Tl2FBr in P4/mmm was studied in SevenNet-0 (machine-learned potential) (remark: without LO-TO splitting), where its highest-frequency Γ mode without LO–TO splitting equals 89 cm-1.
Within PET-OMat-S+D3(BJ) (machine-learned potential), ordered InSe$_{0.5}$S$_{0.5}$ in #187 (remark: without LO-TO splitting) is found to have a highest-frequency Γ mode without LO–TO splitting of 271 cm-1.
Within MACE-MPA-0 (machine-learned potential), Zr$_{2}$InBiTe$_{2}$ in #115 (remark: without LO-TO splitting) is found to have a highest-frequency Γ mode without LO–TO splitting of 184 cm-1.
Within LDA, B2NAs in P-4m2 (+1% biaxial strain in the (110) plane) (remark: doubtful: differences from other cells or methods may come from unequal k-meshes, smearings or other settings; without LO-TO splitting) is found to have a highest-frequency Γ mode without LO–TO splitting of 843 cm-1.
Within PET-OMat-S+D3(BJ) (machine-learned potential), WMoSSe$_{3}$ in #8 (remark: without LO-TO splitting) is found to have a highest-frequency Γ mode without LO–TO splitting of 419 cm-1.
Within rigid-ion Morse (force field), Mg$_{2}$SnGeO$_{6}$ in #146 (remark: without LO-TO splitting) is found to have a highest-frequency Γ mode without LO–TO splitting of 805 cm-1.
Within PBE, MgSnN$_{2}$ in #160 (pressure: 5 GPa) (remark: without LO-TO splitting) is found to have a highest-frequency Γ mode without LO–TO splitting of 666 cm-1.
Experiment gives GaP (F-43m) a highest zone-centre phonon of 364.2 cm⁻¹ (far-infrared ellipsometry). wurtzite GaP in P63mc was studied in LDA (remark: without LO-TO splitting), where its highest-frequency Γ mode without LO–TO splitting equals 377 cm-1.
Within r2SCAN, rock-salt HfC (remark: without LO-TO splitting) is found to have a highest-frequency Γ mode without LO–TO splitting of 420 cm-1.
GaHfN$_{2}$F in #187 was studied in PET-MAD-S 1.6 (machine-learned potential) (remark: without LO-TO splitting), where its highest-frequency Γ mode without LO–TO splitting equals 859 cm-1.
Within MACE-MPA-0 (machine-learned potential), Ag9InSnBi in Amm2 (remark: without LO-TO splitting) is found to have a highest-frequency Γ mode without LO–TO splitting of 120 cm-1.
Y$_{3}$C$_{2}$Br in #164 (-0.75% equibiaxial strain in (0001)) was studied in LDA (remark: without LO-TO splitting), where its highest-frequency Γ mode without LO–TO splitting equals 554 cm-1.
Within LDA, Ti$_{3}$NiSi$_{8}$ in #221 (remark: without LO-TO splitting) is found to have a highest-frequency Γ mode without LO–TO splitting of 436 cm-1.
MgScSe$_{2}$I in #119 (sheared by +1.5% between the [001] and [100] axes) was studied in PBEsol (remark: without LO-TO splitting), where its highest-frequency Γ mode without LO–TO splitting equals 295 cm-1.
Within MACE-MPA-0 (machine-learned potential), Cr$_{3}$MnAs$_{4}$ in #10 (remark: without LO-TO splitting) is found to have a highest-frequency Γ mode without LO–TO splitting of 259 cm-1.
Experiment gives BiSI (Pnma) a highest zone-centre phonon of 284 cm⁻¹ (film, Raman). demicheleite-(I) (BiSI) (+3% [010] uniaxial strain) was studied in PBE+D3(BJ) (remark: without LO-TO splitting), where its highest-frequency Γ mode without LO–TO splitting equals 284 cm-1.
Within SevenNet-l3i5 (machine-learned potential), KLuSn$_{2}$O$_{6}$ in #38 (remark: without LO-TO splitting) is found to have a highest-frequency Γ mode without LO–TO splitting of 705 cm-1.
A 2D sheet of ordered WSe$_{1.5}$S$_{0.5}$ was studied in GFN1-xTB (tight binding) (remark: without LO-TO splitting), where its highest-frequency Γ mode without LO–TO splitting equals 401 cm-1.
Within PET-OMAD-S (machine-learned potential), Al$_{3}$B$_{3}$N$_{4}$Sb$_{2}$ in #8 (remark: without LO-TO splitting) is found to have a highest-frequency Γ mode without LO–TO splitting of 1172 cm-1.
Within PBE, CaSrHfTiO6 in F-43m (remark: without LO-TO splitting) is found to have a highest-frequency Γ mode without LO–TO splitting of 847 cm-1.
Co$_{3}$Cu$_{3}$Sn$_{2}$ in #166 was studied in PET-OMat-S (machine-learned potential) (remark: without LO-TO splitting), where its highest-frequency Γ mode without LO–TO splitting equals 224 cm-1.
Experiment gives BiNbO4 (P-1) a highest zone-centre phonon of 900 cm⁻¹ (powder, Raman scattering at room temperature). Within PBEsol, BiNbO4 in P-1 (remark: without LO-TO splitting) is found to have a highest-frequency Γ mode without LO–TO splitting of 863 cm-1.
Within MACE-MPA-0 (machine-learned potential), SrGeS$_{3}$ in #155 (remark: without LO-TO splitting) is found to have a highest-frequency Γ mode without LO–TO splitting of 331 cm-1.
ordered InP$_{0.5}$Sb$_{0.5}$ in #156 was studied in PBE (remark: without LO-TO splitting), where its highest-frequency Γ mode without LO–TO splitting equals 279 cm-1.